First-principles data

- Ta₄Nb₂N₃ (space group #12): PET-OMAD-S (machine-learned potential) bulk modulus 255 GPa
- In₂Al₈P₅Sb₂As₃ (space group #8): MACE-MPA-0 (machine-learned potential) bulk modulus 74 GPa
- Si₃C₂Sn (space group #1): PBEsol bulk modulus 128 GPa
- MgHg₄S₅ (space group #119): MACE-MPA-0 (machine-learned potential) bulk modulus 49 GPa
- GeCSi₁₄ (space group #6): MACE-MPA-0 (machine-learned potential) bulk modulus 78 GPa
- Zr₆CN₅ (space group #12): MACE-MPA-0 (machine-learned potential) bulk modulus 249 GPa
- LaY2BiSe4 (space group P4/mmm): LDA bulk modulus 78 GPa
- Ti₂PtNiSi₂ (space group #11): MACE-MPA-0 (machine-learned potential) bulk modulus 179 GPa
- Mn₂FeCo (space group #99): MEAM (force field) bulk modulus 166 GPa
- AgAu (space group #123): PBE bulk modulus 120 GPa
- GaBNP (space group #31): r²SCAN bulk modulus 175 GPa
- Pb2Si3Ge5 (space group C2): PET-OMat-S (machine-learned potential) bulk modulus 54 GPa
- PbCdTe2 (space group R3m): PET-OMat-S+D3(BJ) (machine-learned potential) bulk modulus 17 GPa
- AlIn2Ga3Sb6 (space group P31m): PET-OMAD-S (machine-learned potential) bulk modulus 45 GPa
- PtOS (space group P3m1): r²SCAN+rVV10 bulk modulus 84 GPa
- Al₄As₃P (space group #215): PET-MAD-S 1.6+D3(BJ) (machine-learned potential) bulk modulus 73 GPa
- GeSn₃O₈ (space group #10): rigid-ion Morse (force field) bulk modulus 229 GPa
- Pt₄Bi₃Sb₅ (space group #146): PET-OMat-S (machine-learned potential) bulk modulus 92 GPa
- TiCu₂Al (space group #99): PET-OMAD-S (machine-learned potential) bulk modulus 127 GPa
- bcc Ta: PBE bulk modulus 196 GPa; vs experiment: bulk modulus = 200 GPa
- Ga₂TeSe (space group #187): PBE+D4 bulk modulus 31 GPa
- RuCoAl₂ (space group #123): SevenNet-0 (machine-learned potential) bulk modulus 194 GPa
- RuIr₂NiAl₄ (space group #47): r²SCAN bulk modulus 224 GPa
- B₄P₃N (space group #186): GFN1-xTB (tight binding) bulk modulus 198 GPa
- In₄Sb₃P (space group #215): PET-OMat-S+D3(BJ) (machine-learned potential) bulk modulus 47 GPa
- NaLiTaNbO₆ (space group #5): SevenNet-l3i5 (machine-learned potential) bulk modulus 65 GPa
- BaSrTiSnO₆ (space group #47): rigid-ion Morse (force field) bulk modulus 160 GPa
- Cd₃Zn₃Se₃Te₂S (space group #8): PET-OMat-S (machine-learned potential) bulk modulus 46 GPa
- Al₃SbAs₂ (space group #36): PBEsol bulk modulus 65 GPa
- MgSn₃O₄ (space group #38): PBEsol+D3 bulk modulus 42 GPa
- CaMg₄O₅ (space group #166): MACE-MPA-0+D3(BJ) (machine-learned potential) bulk modulus 151 GPa
- CoPt₂Cu (space group #47): SevenNet-l3i5 (machine-learned potential) bulk modulus 196 GPa